[PBEsol0] ZrGeO4 (space group P-4m2): calculated direct band gap = 3.414 eV
[mBJ] germanium dioxide (space group Cc), -1.5% biaxial strain parallel to (001): calculated direct band gap = 6.044 eV; vs expt.: unstrained GeO2 (rutile, P42/mnm): optical gap 5.35 eV (direct-allowed transition)
[DFT (LDA)] strontium titanium lead oxide (SrTi2PbO6) (space group P4/mmm), at 2 gigapascals: calculated direct band gap = 2.097 eV
[hybrid DFT (HSE06)] 4H-silicon: calculated direct band gap = 2.096 eV; vs expt.: Si (Fd-3m): smallest direct gap 3.48 eV
[GW (G0W0 from PBE)] antifluorite lithium sulfide (space group Fm-3m), -1% biaxial strain parallel to (001): calculated direct band gap = 6.138 eV
[r2SCAN+D3(BJ)] ordered Ge0.5Si0.5O2 (space group C2/m): calculated direct band gap = 3.726 eV
[r2SCANh] LuScTa2O8 (space group P2): calculated direct band gap = 5.584 eV
[DFT-PBEsol] ordered InGa0.5Al0.5O3 (space group P-6m2), under uniaxial strain of +3% in the [0001] direction: calculated direct band gap = 1.691 eV
[DFT-PBEsol] rutile tin dioxide (space group P42/mnm), under uniaxial strain of +2% in the [001] direction (remark: doubtful): calculated direct band gap = 0.740 eV; vs expt.: unstrained SnO2 (P42/mnm): optical gap 3.63 eV (powder, diffuse reflectance)
[mBJ] zinc germanium nitride (space group R3m), at 15 gigapascals: calculated direct band gap = 0.299 eV; vs expt.: ZnGeN2 (Pna21): band gap 3.4 eV (vapor-liquid-solid grown, photoluminescence)
[DFT (r2SCAN)] karrooite (magnesium dititanate), at 9 gigapascals: calculated direct band gap = 3.411 eV; vs expt.: MgTi2O5 (Cmcm) at ambient pressure: band gap 3.6 eV (298 K)
[DFT-PBE] lithium bismuth oxide (LiBiO2) (space group P4mm), +3% biaxial strain parallel to (100): calculated direct band gap = 1.518 eV